Calculations on Al4Ga2N3P3 [Cm, monoclinic] with r2SCAN yield a calculated width of the largest electronic gap close to EF of 0.593 eV and a calculated HOMO-LUMO gap of 0.593 eV.

With HSE06, we obtain for Ge8Si7Sn [Pmm2, orthorhombic] a calculated width of the largest electronic gap close to EF of 0.867 eV and a calculated HOMO-LUMO gap of 0.867 eV.

With HSE06, we obtain for a neutral F interstitial defect in Cl6IrMgRb [P312, trigonal] (27-atom cell) (remark: doubtful: the run may have ended in a false, metastable or unconverged electronic or spin state) a calculated width of the largest electronic gap close to EF of 2.394 eV, a calculated HOMO-LUMO gap of 0.192 eV and a largest atomic spin magnetic moment of 0.592 μ_B.

As measured, undoped Bi2Se3 (tetradymite, R-3m) has a band gap of 0.27 eV (298 K). Calculations on Bi-site Sc in rhombohedral bismuth triselenide [R-3m, rhombohedral] (1 in 14) with GW (G₀W₀@r²SCAN) yield a calculated width of the largest electronic gap close to EF of 1.033 eV and a calculated HOMO-LUMO gap of 1.033 eV.

Calculations on BaMnO8S2 [R-3, rhombohedral] with LDA+U yield a calculated width of the largest electronic gap close to EF of 4.719 eV and a calculated HOMO-LUMO gap of 4.719 eV.

Calculations on Se-site Cl (site 3 of 6) in Ga3In5Se6Te2 [P1, triclinic] (1 in 12) with r²SCAN+D3(BJ) yield a calculated width of the largest electronic gap close to EF of 0.860 eV and a calculated HOMO-LUMO gap of 0.000 eV.

Calculations on a neutral Pb vacancy (site 4 of 4) in Pb7S2Se2Te3 [C2/m] (42-atom cell) with HSE06 yield a calculated width of the largest electronic gap close to EF of 1.211 eV and a calculated HOMO-LUMO gap of 0.000 eV.

With DD-PBE0, we obtain for Nb substituting for Sn in BeSnPAs [I212121] (1 in 8) a calculated width of the largest electronic gap close to EF of 0.401 eV, a calculated HOMO-LUMO gap of 0.401 eV, a total spin magnetic moment of the cell of 1 μ_B and a largest atomic spin magnetic moment of 0.588 μ_B.

Experimentally, Ga2SeTe2 (defect zincblende, vacancies without long-range order, F-43m) has a band gap of 1.27 eV (optical transmission and reflectance). Calculations on Ga2SeTe2 [Cc] with DD-r²SCANH yield a calculated width of the largest electronic gap close to EF of 2.215 eV and a calculated HOMO-LUMO gap of 2.215 eV.

With PBEsol, we obtain for the neutral Y vacancy in F7FrY2 [Cmmm, orthorhombic] (30-atom cell) a calculated width of the largest electronic gap close to EF of 5.675 eV and a calculated HOMO-LUMO gap of 0.106 eV.

Calculations on the neutral Fr vacancy in Cl6Fr2InLi [Fm-3m, cubic] (30-atom cell) with HISS yield a calculated width of the largest electronic gap close to EF of 4.664 eV, a calculated HOMO-LUMO gap of 0.000 eV and a largest atomic spin magnetic moment of 0.098 μ_B.

With MGGAC, we obtain for the neutral Ga vacancy in Al5Ga2InN8 [P-4m2, tetragonal] (32-atom cell) a calculated width of the largest electronic gap close to EF of 1.774 eV and a calculated HOMO-LUMO gap of 0.777 eV.